Compound  Symmetry  Case  Theory  Remark  Result  measured
Ca2Cl3NaNi  P4/mmm, tetragonal  -  r2SCAN+rVV10  -  density ρ 2.61 g/cc; energy relative to the most stable decomposition products 339 meV per atom; cohesive energy 3.56 eV per atom  -
BiO32Sr12Ta7  P1, triclinic  -  hybrid DFT (HSE06)  -  computed band-gap energy 3.63 eV  -
Ge2Li2Th  I4/mmm, tetragonal  -  DFT (r2SCAN)  -  mean atomic volume 19.4 Å^3/atom  -
Cs2NaTe4V  Fddd, orthorhombic  -  hybrid DFT (HSE06)  -  computed E_g^dir 1.57 eV; computed E_g (with SOC) 1.54 eV  -
As2BaSn  I-42d, tetragonal  (211)-oriented surface  r2SCAN+rVV10  perhaps lowered by a distortion  surface formation energy 0.63 J/m^2  -
alpha-V2O5  Pmmn  -  r2SCAN+U  -  incompressibility 64 GPa  bulk modulus = 50 GPa
Hf3N6Si2  R-3m, rhombohedral  (0001)-oriented surface  DFT (r2SCAN)  -  electron work function 4.32 eV  -
CaCoO6Zr2  R-3, rhombohedral  -  DFT (r2SCAN)  -  density ρ 4.98 g/cc; energy relative to the most stable decomposition products 97 meV per atom; cohesive energy 6.59 eV per atom  -
ThTc2  P63/mmc  -  DFT (r2SCAN)  -  mean atomic volume 19.3 Å^3/atom  -
Cd2ZnTe2Se  Cmc21  -  r2SCAN+rVV10  -  ΔE_f -0.59 eV per atom  -
TiAl3  R-3m  -  DFT (r2SCAN)  -  total magnetic moment per atom 0.00 μB per atom  -
Hf9N4S8  P-3m1, trigonal  (0001)-oriented surface  DFT (r2SCAN)  -  electron work function 3.92 eV  -
Bi4GeS7  P21/m  -  vdW-DF-cx, with faces that a learned potential relaxed and DFT didn't  -  5 nm particle formation energy from slabs optimized with a machine learning potential rather than DFT -0.299 eV per atom  -
Ba7LaO48Ta15Tc  P3, trigonal  -  DFT (r2SCAN)  -  shear modulus μ 41 GPa; elastic modulus (E) 107 GPa  -
Sr3InGa3O6(AsO4)2  P321  (10-10) surface  DFT-PBEsol  -  E_vac − E_VBM 5.97 eV  -
TaWGaB2  Pmmn  -  DFT (r2SCAN)  -  density ρ 13.23 g/cc; energy relative to the most stable decomposition products 72 meV per atom; cohesive energy 6.68 eV per atom; total density of states (TDOS) at E_F 0.20 per eV per atom  -
RbS4SiY  P21, monoclinic  -  PBEsol ΔSCF, scaled to measurement  -  estimated energy of the first Ce³⁺ 4f–5d absorption band 2.93 eV  -
BaF5La  P63/mmc, hexagonal  -  r2SCAN+U  -  mean atomic volume 16.1 Å^3/atom  -
BeTe (beryllium telluride)  P63mc, hexagonal  (11-20)-oriented surface  HSE06, as a correction to r2SCAN+rVV10  -  ionization energy I from DFT-HSE06 5.58 eV; HSE06 electron affinity 2.70 eV  -
Ru4Si5Ti  P4/mmm, tetragonal  (001)-oriented surface  DFT (r2SCAN)  -  surface formation energy 2.33 J/m^2  -
O9Sr2V3  Cc, monoclinic  -  r2SCAN+U  -  largest atom-resolved magnetic moment 0.71 μ_B; magnetization 0.00 T; min(E_non-FM) − E_FM -4 meV per magnetic atom  -
Gd2H2KS2  P63/mmc, hexagonal  -  DFT (r2SCAN)  the magnetic order is undecided  largest atom-resolved magnetic moment 6.92 μ_B; magnetization 1.21 T; magnitude of the spin polarisation of the Fermi-level density of states 82 %; min(E_non-FM) − E_FM 0.0 meV per magnetic atom  -
NNaS25Ta4Ti9  P3, trigonal  (0001)-oriented surface, slab: large  RPBE  relaxed again to a c axis 11% longer than its try's  H adsorption energy (RPBE) -0.26 eV  -
CsSc6Sb2Te7  P-31m  -  r2SCAN+rVV10  -  shear modulus μ 11 GPa; elastic modulus (E) 28 GPa  -